DFT results

thortveitite-type dimanganese diphosphate by r²SCAN+D4 → spin magnetic moment of Mn 4.21 μB
alpha-MnAs [P63/mmc] by PBE0 → spin magnetic moment of Mn 4.19 μB, spin magnetic moment of As 0.27 μB [lab value: ordered moment 2.7 μB (NiAs type, powder, for Mn, 293 K, magnetic form factor extrapolated to zero scattering vector, neutron diffraction), ordered moment 0.23 μB (NiAs type, for As, induced, antiparallel to Mn moment, neutron diffraction)]
Mn2SiO4 [Pnma] by revTPSS → spin magnetic moment of Mn 4.14 μB [lab value: ordered moment 4.33 μB (tephroite, single crystal, for Mn, 20 K, M2 site, antiferromagnetic component, in applied magnetic field, polarized neutron diffraction)]
FeB-type manganese monoboride by AM05 → spin magnetic moment of Mn 1.67 μB
manganous bromide [P-3m1] by r²SCAN+D3 (remark: D3 may have made this false) → spin magnetic moment of Mn 4.49 μB [lab value: ordered moment 5 μB (trigonal, for Mn, 1.35 K)]
manganomanganic oxide [I41/amd] by PBE → spin magnetic moment of Mn 3.74 μB [lab value: ordered moment 3.05 μB (hausmannite, for Mn, 29 K, octahedral B site)]
o-terbium manganite by HSE06 (remark: 4f moments left out) → spin magnetic moment of Mn 3.27 μB [lab value: ordered moment 3.9 μB (single crystal, for Mn, 15 K, neutron diffraction)]
hauerite (MnS2) [Pa-3] by revPBE → spin magnetic moment of Mn 4.10 μB [lab value: ordered moment 5 μB (for Mn, 4.2 K)]
alpha-manganese(II) molybdate by r²SCAN+D3 (remark: D3 may have made this false) → spin magnetic moment of Mn 4.05 μB
Mn3B4 (manganese boride) [Immm] by r²SCANh → spin magnetic moment of Mn 2.85 μB [lab value: ordered moment 0.44 μB (powder, for Mn, Mn at 4(g) site, neutron diffraction)]
pyrite-type manganese diselenide by HSE06 → spin magnetic moment of Mn 4.49 μB [lab value: ordered moment 5 μB (cubic, for Mn, 4.2 K)]
spinel manganous ferrite [Fd-3m] by r²SCAN+D4 → spin magnetic moment of Mn 3.67 μB, spin magnetic moment of Fe 3.86 μB [lab value: ordered moment 4.6 μB (spinel, for Mn, 4.2 K, tetrahedral A site, neutron diffraction), ordered moment 3.78 μB (spinel, for Fe, 300 K, octahedral B site, neutron diffraction)]